Calculated properties

According to AM05, Ca3Bi3As2PS3 (Cm) (remark: doubtful: it includes the strain energy of another functional's geometry) has a heat of formation of -0.94 eV per atom. As measured, LuPO4 (I41/amd) has a volume of 11.40 Å³/atom (diffraction). At the PBEsol level, LuPO4 (I41/a) shows a cell volume per atom of 10.3 Å^3/atom. At the HSE06 level, the (100) surface of InGa4P4Sb (Imm2) (4.0 Å film) shows a mean nearest-neighbour distance of 2.350 Å, a z_max − z_min of the slab's atomic positions of 3.227 Å and a shortest nearest-neighbor distance of 2.288 Å. According to HSE06, a (100)-oriented surface of FePd8 (I4/mmm) (8.2 Å thick film) (remark: doubtful: it includes the strain energy of another functional's geometry) has a surface energy γ of 1.60 J/m^2. According to PBEsol, Sc4Rh5In (P4/mmm) has a B0 of 158 GPa. According to PBEsol, MnPd4Cu4 (I4/mmm) has a magnetization M of 0.48 Bohr magnetons per atom. At the evGW0@r2SCAN level, Ga substituting for Tl in LiTlSe2 (I-42d) (1 in 8) shows a theoretical maximum bandgap in the neighbourhood of the Fermi energy of 1.771 eV and a theoretical gap between the highest occupied and lowest unoccupied levels of 1.771 eV. At the rev-vdW-DF2 level, Cr_W in ordered W0.5Mo0.5O2 (P-6m2) (doped at 1 in 4, biaxially strained by +2% in the (0001) plane) shows a cell length a of 2.881 Å, a cell parameter along the c axis of 9.842 Å, an average bond length at the dopant site (6 nearest neighbors) of 2.029 Å and a volumetric strain based on volume per atom of -0.816 %.